| compound | symmetry | system | functional | remark | result | expt. |
|---|---|---|---|---|---|---|
| Ta2Se3 | P21/m | - | r2SCAN | - | minimum distance from Se to its nearest neighbors 2.513 angstrom; longest Se bond length in the first coordination shell 3.072 angstrom | - |
| Hg5Se4Te | No. 160 | - | PET-MAD-S 1.6 (machine-learned potential) | - | formation energy from the elements -0.24 eV/atom | - |
| Sc2CoSn | No. 123 | - | MGGAC | doubtful | magnetic moment per atom 0.22 μB/atom | - |
| Yb2CN2Cl2 | No. 12 | - | PBEsol | - | mean atomic volume 16.8 Å3/atom | - |
| MnAu3Al | No. 11 | - | PBEsol | without LO-TO splitting | highest Γ-point phonon frequency 238 cm^-1 | - |
| ScAuPd4 | F-43m | - | PBEsol | - | density 11.39 g cm⁻³; ⟨d_NN⟩ 2.727 angstrom; lattice constant a 7.301 angstrom; ⟨d⟩ from the Sc site to its 16 NNs 3.061 angstrom | - |
| Ga2B4AsSb5 | No. 25 | - | PBEsol | - | mean atomic volume 20.2 Å3/atom | - |
| Co4Ni3 | No. 139 | - | r2SCAN | doubtful: it includes the strain energy of another functional's geometry | formation energy from the elements -0.01 eV/atom | - |
| Ag2Se3 | No. 166 | - | rVV10 | - | mean atomic volume 21.9 Å3/atom | - |
| BiAlBr6 | No. 148 | - | r2SCAN | doubtful: two programs disagree under PBEsol | k at 193 nm 0.665 | - |
| Ba3SrTa2O9 | P63/m | at 3 GPa | PBEsol | - | mean atomic volume 15.8 Å3/atom | Ba3SrTa2O9 (P63/m) at ambient pressure: volume = 16.35 Å³/atom (diffraction) |
| SrCaNi8Sn4 | No. 97 | +2.4% isotropic strain within the (110) plane | r2SCAN | - | lattice constant a 7.730 angstrom; c-axis lattice parameter 7.937 angstrom; density 7.518 g cm⁻³; ⟨d_NN⟩ 2.588 angstrom; minimum distance from Ca to its nearest neighbors 2.984 angstrom; longest Ca bond length in the first coordination shell 3.135 angstrom | - |